First-principles data

Within WC, HfZr2TiO8 in Cm is found to have a V/N of 13.5 A^3/atom.
Within PET-OMat-S (machine-learned potential), NbP in No. 109 ((100) biaxial strain, ε = -0.8%) is found to have a V/N of 16.0 A^3/atom.
ordered TaAs0.5P0.5 in No. 44 ((001) biaxial strain, ε = -0.75%) was studied in PBE, where its V/N equals 16.6 A^3/atom.
In the lab, unstrained SnO2 (P42/mnm) shows a volume of 11.92 Å³/atom (diffraction). Within PBEsol, anatase-type SnO2 ((100) biaxial strain, ε = -1.5%) is found to have a V/N of 13.5 A^3/atom.
In the lab, GaAs (F-43m) shows a volume of 22.59 Å³/atom (diffraction). wurtzite GaAs in No. 186 was studied in MS2, where its V/N equals 23.0 A^3/atom.
PtCo3Fe2 in No. 65 ((100) biaxial strain, ε = +0.8%) was studied in PET-OMat-S (machine-learned potential), where its V/N equals 12.3 A^3/atom.
Within PET-MAD-S 1.6 (machine-learned potential), Ba6GeN2Te in P-6m2 is found to have a V/N of 32.5 A^3/atom.
Within PBE, ZnMnLi8Si3 in No. 161 is found to have a V/N of 14.6 A^3/atom.
When unstrained ZrCl4 (P2/c) is measured, the volume is 27.82 Å³/atom (diffraction). Within MACE-MPA-0+D3(BJ) (machine-learned potential), ZrCl4 in No. 13 (under uniaxial strain of -3% in the [010] direction) is found to have a V/N of 28.0 A^3/atom.
Measurements on unstrained SiO2 (C2/c) find a volume of 17.22 Å³/atom (diffraction). SiO2 in No. 15 ((010) biaxial strain, ε = +0.8%) was studied in non-SCC DFTB (tight binding), where its V/N equals 14.2 A^3/atom.
Within RPBE, ordered Sc0.75In0.25N in No. 221 is found to have a V/N of 12.2 A^3/atom.
PtLi2P2O7 in No. 74 was studied in PBE+U, where its V/N equals 12.9 A^3/atom.
Experiment gives HfN (Fm-3m) a volume of 11.53 Å³/atom (diffraction). Within r²SCAN, rock-salt HfN is found to have a V/N of 11.5 A^3/atom.
Na2TiWO6 in R3 was studied in PET-OMAD-S (machine-learned potential), where its V/N equals 11.3 A^3/atom.
Within PBEsol, Rh3Te8 in R-3 is found to have a V/N of 23.8 A^3/atom.
Sc5N4P in No. 87 ((001) biaxial strain, ε = +1.5%) was studied in PBE, where its V/N equals 13.3 A^3/atom.